Computed values

pyrite-type osmium disulfide; B3LYP; formation energy: -0.43 eV per atom [observed: formation enthalpy -146 kJ/mol (298 K)]
W18O49 in P2/m; revTPSS; formation energy: -2.07 eV per atom [observed: formation enthalpy -13800 kJ/mol (monoclinic)]
rutile NiF2 in P42/mnm; r²SCAN+D4; isotropic shear modulus: 40.3 GPa; isotropic Young's modulus: 109 GPa; isotropic Poisson's ratio: 0.359; elastic constant C11: 145 GPa; elastic constant C12: 125 GPa; elastic constant C13: 101 GPa [observed: shear modulus 45.2 GPa (single crystal, Voigt-Reuss-Hill average of measured single-crystal constants), Poisson's ratio 0.331 (rutile, 300 K, Hill average from single-crystal elastic constants, ultrasonic pulse), C11 145 GPa (300 K, ultrasonic pulse superposition), C12 110.4 GPa (300 K, ultrasonic pulse superposition), C13 90.9 GPa (300 K, ultrasonic pulse superposition)]
rock-salt YN in Fm-3m; r²SCANh; calculated least direct gap: 1.56 eV [observed: smallest direct gap 1.45 eV (powder, optical absorption edge)]